We ran DFT-LDA on cubic gallium arsenide in Fm-3m, No. 225 (at the lattice parameters of InAs) and found that its density of states within about 0.2 eV of the Fermi level is 0.731 states/eV per atom and its mean Fermi velocity is 8.313 10⁵ m/s.
We ran WC on orthorhombic Ba2GaPO6 in Pmm2, No. 25 (at the lattice parameters of Ba2GaVO6) (remark: doubtful) and found that its density of states within about 0.2 eV of the Fermi level is 0.063 states/eV per atom.
We ran SevenNet-l3i5 (machine-learned potential) on trigonal Cu2ScGaO4 in P-3m1, No. 164 and found that its volume is 12.2 Å³/atom.
When monoclinic Hf3WSi2 in C2, No. 5 is calculated with GGA-PBE, the density of states within about 0.4 eV of the Fermi level is 0.558 states/eV per atom.
We ran GGA-PBEsol on orthorhombic WMo2Si6 in C222, No. 21 (under uniaxial strain of -3% in the [010] direction) (remark: without LO-TO splitting) and found that its highest zone-center phonon frequency is 440 cm-1.
We ran GGA-PBEsol on B2 PdMn in Pm-3m, No. 221 (+1.5% biaxial strain parallel to (110)) and found that its density of states within about 0.4 eV of the Fermi level is 0.588 states/eV per atom, its largest spin moment on one atom is 3.802 μB, its energy relative to the unstrained cell is 4.120 meV/atom and its mean in-plane stress, positive in tension is 3.137 GPa. In the lab, unstrained PdMn (P4/mmm) shows an ordered moment of 4.4 μB (for Mn, neutron diffraction).
We ran GGA-PBE on orthorhombic ZrTiSi4 in F222, No. 22 (+2.4% biaxial strain parallel to (001)) and found that its volume is 16.1 Å³/atom.
When cubic cesium bromide in Pm-3m, No. 221 (at the lattice parameters of CsCl) is calculated with PBE+D3(BJ) (remark: without LO-TO splitting), the highest zone-center phonon frequency is 92 cm-1. Experiment gives unstrained CsBr (Pm-3m) a highest zone-centre phonon of 76.39 cm⁻¹ (measured phonon dispersion).
We ran GGA-PBE on a sheet of ZrAsBr (biaxial in-plane strain ε = +4%) and found that its mean distance to the nearest neighbour is 2.738 Å, its height between the outermost atoms is 3.114 Å, its shortest distance from Zr to its first shell of neighbours is 2.637 Å and its longest distance from Zr to its first shell of neighbours is 2.941 Å.
When monoclinic Sn4SSeTe2 in P2/m, No. 10 (at the lattice parameters of Pb4SSeTe2) is calculated with HSEsol, the calculated smallest direct gap is 0.230 eV.
We ran rev-vdW-DF2 on LiSn2C4 in Amm2 and found that its density of states within about 0.2 eV of the Fermi level is 0.256 states/eV per atom.
When corundum-type gallium(III) oxide (+4.5% [0001]/[1-100] shear strain) is calculated with HSE06@PBE, the calculated band gap is 4.38 eV. Experimentally, unstrained Ga2O3 (α, corundum, R-3c) has a band gap of 5.1 eV.
When orthorhombic PbSiGe2 in Ima2, No. 46 (Ima2 ordering) is calculated with r²SCAN (remark: doubtful: it includes the strain energy of another functional's geometry), the energy relative to the P-4m2 order is 12.43 meV/atom.
When trigonal Bi5AsSe3Te3 in P3m1, No. 156 is calculated with DFT-LDA, the volume is 29.3 Å³/atom.
When cubic MnFeCoSn in F-43m, No. 216 (uniaxial ε_[110] = -2.25%, ε⊥ = 0) is calculated with GGA-PBEsol, the mean distance to the nearest neighbour is 2.504 Å, the shortest distance from Mn to its first shell of neighbours is 2.499 Å and the longest distance from Mn to its first shell of neighbours is 2.556 Å.
We ran HSE06@PBE on cubic Be4Se3S in P-43m, No. 215 (-1% biaxial strain parallel to (111)) and found that its calculated band gap is 3.38 eV.
We ran GGA-PBE on cubic MoRu2Al in Fm-3m, No. 225 (at the lattice parameters of NbRu2Al) and found that its bulk modulus is 210 GPa.
When monoclinic Ge3SeTe2 in C2/m, No. 12 is calculated with r²SCAN (remark: doubtful: the gap is so narrow that the bands may be inverted), the hole mass (harmonic mean over directions) is 0.020 m_e.
When rhombohedral AlInGa2O6 in R3, No. 146 is calculated with GGA-PBEsol, the mean electron effective mass is 0.24 m_e.
We ran GGA-PBE on orthorhombic GaAlSb2 in Ima2, No. 46 and found that its energy relative to the P-4m2 order is -0.333 meV/atom.
When trigonal In3NPAs in P3m1, No. 156 is calculated with r²SCAN, the density of states within about 0.2 eV of the Fermi level is 0.110 states/eV per atom.
We ran DFT-LDA on cubic niobium monocarbide and found that its volume is 10.8 Å³/atom. Measurements on it find a volume of 11.16 Å³/atom (diffraction).
When zinc aluminate spinel (-2.4% biaxial strain parallel to (001)) is calculated with rigid-ion Morse (force field), the energy relative to the unstrained cell is 8.276 meV/atom and the mean in-plane stress, positive in tension is -6.123 GPa.
When cubic FePdAgIn in F-43m, No. 216 (under an applied pressure of 4 GPa) is calculated with GGA-PBEsol, the lattice constant a is 6.280 Å, the density is 10.32 g/cm³ and the mean distance to the nearest neighbour is 2.719 Å.